DFT results

compound  symmetry  system  functional  remark  result  observed
In$_3$GaP$_3$Bi  Pmm2  -  DFT (PBE)  -  volume per atom 28 Å³/atom  -
TaNiAl$_2$  I4/mmm  -  PET-OMat-S (machine-learned potential)  -  G$_{VRH}$ 27.47 GPa; Young's modulus E in the Hill approximation 77.31 GPa; c$_{11}$ 165.2 GPa; c$_{12}$ 122.0 GPa; c$_{13}$ 131.4 GPa; c$_{33}$ 152.1 GPa  -
WMoGe$_2$Si$_2$  P4mm  uniaxial strain ε = -0.5% along [110]  DFT (PBE)  -  lattice parameter a 3.274 Å; unit-cell parameter c 8.096 Å; mass density 9.209 g/cm^3; nearest-neighbor distance averaged over all atoms 2.642 Å; min. Si–1NN distance 2.636 Å; longest center-to-vertex distance in the Si coordination polyhedron 2.773 Å  -
NbWS$_3$Te  P3m1  with the lattice vectors of NbVS$_3$Te  DFT (r2SCAN)  -  DOS near E$_F$ (about ±0.2 eV) 0.458 states/eV per atom  -
InGa4As5  R3m  -  PET-OMat-S (machine-learned potential)  -  heat of formation -0.3 eV atom⁻¹  -
YAlN$_2$  R$\bar{3}$m  -  DFT (PBEsol)  -  calculated VBM–CBM gap 0.6 eV  -
InAlO$_3$  C2/m  -  DFT (r2SCAN)  -  calculated VBM–CBM gap 3.0 eV  -
h-BN  P63/mmc  +0.8% uniaxial strain along [1-100]  rev-vdW-DF2  -  E$_{strain}$ 1.421 meV per atom; tension-positive uniaxial stress 6.602 GPa  -
B2 nickel monoaluminide  -  8 GPa  SCAN  -  DOS near E$_F$ (about ±0.2 eV) 0.375 states/eV per atom; ⟨v$_F$⟩ 7.891 10⁵ m/s  -
ZrSe$_3$ (zirconium triselenide)  P2$_1$/m  uniaxial strain ε = +2% along [010]  r²SCAN+D3(BJ)  -  volume per atom 24 Å³/atom  unstrained ZrSe3 (P21/m): volume 23.89 Å³/atom (diffraction)
Ni$_2$AgSn  Fm$\bar{3}$m  -  DFT (PBE)  -  DOS near E$_F$ (about ±0.2 eV) 0.582 states/eV per atom; ⟨v$_F$⟩ 6.060 10⁵ m/s; Drude ħω_p (rms average over x, y and z) 6.401 eV; direction-averaged ρλ 7.695 10⁻¹⁶ Ω m²  -
CsCl-type PdIn  -  uniaxial strain ε = -1% along [001]  PET-MAD-S 1.6 (machine-learned potential)  without LO-TO splitting  ω$_{max}$(Γ) 134 cm-1  -